w-boron nitride (11-20), film thickness 12.8 Å / PBE / theoretical minimum direct band gap 4.335 eV [measured: BN (hexagonal (layered), P63/mmc): smallest direct gap 6.42 eV (film, 300 K, photocurrent excitation spectroscopy)]